| Crystal | Symmetry | Theory | Result | lab value |
|---|---|---|---|---|
| ScInSe2 | R-3m | HSE06 | computed least direct gap 1.45 eV | - |
| ScNbO4 | C2 | HSE06 | computed least direct gap 4.04 eV | ScNbO4 (P2/c): optical gap = 4.8 eV (from a fit with excitons, not a Tauc plot, at room temperature, by diffuse reflectance, on a powder) |
| monoclinic As2Te3 | - | optB86b-vdW | computed least direct gap 0.42 eV | band gap = 1.0 eV (298 K) |
| Y6NiI10 | P-1 | HSE06 | computed least direct gap 0.98 eV | - |
| Rb3AuGe4 | Pmmn | HSE06 | computed least direct gap 1.52 eV; density 4.55 g/cm³; energy above competing phases -73 meV/atom | - |
| Cs2CeCl6 | Fm-3m | HSE06 | computed least direct gap 3.35 eV | - |
| MgCdPtO4 | Imma | HSE06 | computed least direct gap 2.67 eV | - |
| CuHgAlTe3 | C2221 | HSE06 | computed least direct gap 1.29 eV; density 6.22 g/cm³ | - |